Computed values

beta-brass (CuZn) by r2SCANh → lattice constant a 2.923 Å; vs experiment: a = 2.951 Å (CsCl type (B2))
Ba3Tb2P4S16 [Pbcn, orthorhombic] by BEEF-vdW → lattice constant a 19.521 Å, lattice constant b 10.466 Å, lattice constant c 12.860 Å; vs experiment: a = 19.113, b = 10.261, c = 12.616 Å (293 K, diffraction, on the paper's own axes)
hashemite (BaCrO4) by LDA → volume 14.2 Å³/atom; vs experiment: volume = 15.38 Å³/atom (diffraction)
beta-SrCN2 [R-3m] by LAK → lattice constant a 3.988 Å, lattice constant c 15.173 Å; vs experiment: a = 3.973, c = 15.028 Å (293 K, diffraction)
Ba3Ho2P4S16 [Pbcn, orthorhombic] by HSEsol → formation energy -1.35 eV/atom
Zn2GeO4 [R-3] by revPBE+D3 → formation energy -1.45 eV/atom
Li2WO3(TeO3) [P21/c, monoclinic] by PBE+U → calculated band gap 3.68 eV
rock-salt RbI [Fm-3m] by revTPSS → bulk modulus 9 GPa; vs experiment: bulk modulus = 10.6 GPa (rocksalt, 293 K)
LiGdF4 [I41/a, tetragonal] by HSE06+D3 → lattice constant a 5.172 Å, lattice constant c 10.926 Å
1T-PtS2 [P-3m1] by vdW-DF2 (remark: without LO-TO splitting) → highest zone-center phonon frequency 302 cm-1; vs experiment: PtS2 (P-3m1): highest zone-centre phonon = 343 cm⁻¹ (film, Raman)
rock-salt AgF [Fm-3m, cubic] by HSE → volume 15.6 Å³/atom; vs experiment: volume = 14.89 Å³/atom (diffraction)
B2 YAu [Pm-3m, cubic] by r2SCAN0 → formation energy -0.91 eV/atom
CeCoIn5 [P4/mmm] by GGA-PBE → elastic constant C33 120 GPa, elastic constant C44 35.9 GPa, elastic constant C66 44.6 GPa
rutile MgF2 [P42/mnm, tetragonal] by LAK → volume 10.8 Å³/atom; vs experiment: volume = 10.87 Å³/atom (diffraction)
K2SiO3 [P21/c, monoclinic] by r²SCAN → volume 16.7 Å³/atom; vs experiment: volume = 16.80 Å³/atom (diffraction)
LiH [Fm-3m, cubic] by LDA → lattice constant a 3.908 Å; vs experiment: a = 4.08 Å (NaCl type, 298 K)
monoclinic TlGaSe2 by B3LYP (remark: it relaxed far from the starting structure) → formation energy -0.72 eV/atom
monoclinic SrAl2O4 by revTPSS → lattice constant a 5.178 Å, lattice constant b 8.837 Å, lattice constant c 8.478 Å, cell angle β 93.46 degrees; vs experiment: a = 8.447, b = 8.816, c = 5.163 Å (diffraction, on the paper's own axes)
AlB2-type LuB2 by rVV10 → lattice constant a 3.237 Å, lattice constant c 3.725 Å; vs experiment: a = 3.246, c = 3.704 Å (hexagonal)
Ca2CuO3 [Immm, orthorhombic] by HSEsol → spin moment of Cu 0.63 μB; vs experiment: ordered moment = 0.09 μB (quasi one-dimensional corner-sharing Cu-O chain structure, single crystal, for Cu, zero-field muon spin relaxation)
CaMgSi [Pnma, orthorhombic] by rVV10 → calculated band gap 0.00 eV; vs experiment: band gap = 0.26 eV (photoemission)
OsO2 [P42/mnm] by r2SCAN0 → volume 10.6 Å³/atom; vs experiment: volume = 10.75 Å³/atom (diffraction)
CsCl-type CsI [Pm-3m, cubic], lattice parameters and atomic positions from r2SCAN+rVV10 by AFQMC (remark: in a supercell of 4 atoms, carried to the infinite crystal by the RPA) → volume 46.1 Å³/atom; vs experiment: volume = 47.62 Å³/atom (diffraction)
Fe7C3 [Pnma, orthorhombic] by revPBE+D3 → net magnetic moment 1.17 μB/atom
rutile SnO2 [P42/mnm] by revPBE+D3 → bulk modulus 180 GPa; vs experiment: bulk modulus = 218 GPa (rutile, K' fixed at 7)
rock-salt MgS [Fm-3m] by r2SCAN+D4 → bulk modulus 82 GPa; vs experiment: bulk modulus = 78.9 GPa (powder, high-pressure equation of state)
Mo5Ge3 [P63/mcm, hexagonal] by r2SCANh → formation energy 0.00 eV/atom
B2 YRh by optB86b-vdW → spin moment of Rh 0.00 μB
YNiSi3 [Cmmm] by MS2 → volume 16.1 Å³/atom; vs experiment: YNiSi3 (Amm2): volume = 16.59 Å³/atom (diffraction)
B20 PdGa by rVV10 → formation energy -0.58 eV/atom; vs experiment: formation enthalpy = -143.2 kJ/mol, or -0.7421 eV/atom (powder, direct synthesis calorimetry)
alpha-CsCl [Pm-3m] by r2SCAN0 → isotropic shear modulus 11.0 GPa, isotropic Young's modulus 27.7 GPa, isotropic Poisson's ratio 0.254, elastic constant C11 38.0 GPa, elastic constant C12 9.1 GPa, elastic constant C13 9.1 GPa; vs experiment: shear modulus = 10.1 GPa, Young's modulus = 25 GPa, Poisson's ratio = 0.265 (CsCl type, 286 K, Hill average from single-crystal constants, ultrasonic pulse), C11 = 36.6 GPa, C12 = 8.89 GPa (single crystal, 300 K)
tetragonal CsO2 [I4/mmm, tetragonal] by RPBE → net magnetic moment 0.33 μB/atom